Calculated properties

At the PET-OMat-S (machine-learned potential) level, Re₃B (space group Cmcm) (at 6 GPa) shows an atomic volume of 12 A^3/atom. When Re3B (Cmcm) at ambient pressure is measured, the volume is 12.21 Å³/atom (diffraction).
At the DFT-PBE level, YbMg₂Bi₂ (space group P3̄m1) (+1.2% biaxial strain in the (0001) plane) shows an εzz (z normal to the (0001) plane) of -0.629 %.
According to DFT-PBE, HfSnSi₂O₈ (space group I4̄m2) has a computed lowest direct bandgap of 2.773 eV.
According to DFT-PBEsol, InGa₂N₃ (space group I4̄m2) has a unit-cell parameter a of 3.282 Å, a c lattice constant of 14.07 Å, a density of 6.489 g/cm3, an average nearest-neighbor distance of 1.990 Å, a smallest first-neighbour distance of nitrogen of 1.960 Å and a maximum first-shell N–neighbour separation r_max of 2.133 Å.
According to GFN1-xTB (tight binding), SnSi₆C₇ (space group R3m) (-0.75% uniaxial strain along [0001]) has an electron band mass of 0.62 m_e.
At the PET-MAD-S 1.6 (machine-learned potential) level, Ag₃SCl (space group R3) shows an atomic volume of 22 A^3/atom.
According to DFT-PBEsol, Ti (space group Im-3m) has a density of 4.834 g/cm3, an average nearest-neighbor distance of 2.775 Å, a unit-cell parameter a of 3.204 Å and a mean distance between the titanium site and the 8 closest atoms of 2.775 Å. Experiment gives it a density of 4.32 g/cm³ (β, bcc, high-temperature phase, actual measurement temperature unclear) and a = 3.33 Å (β, bcc, phase stable above 900 C).
At the DFT-PBE level, a sheet of Bi2Te2S (+1% biaxial strain in its plane) shows a computed lowest direct bandgap of 1.155 eV.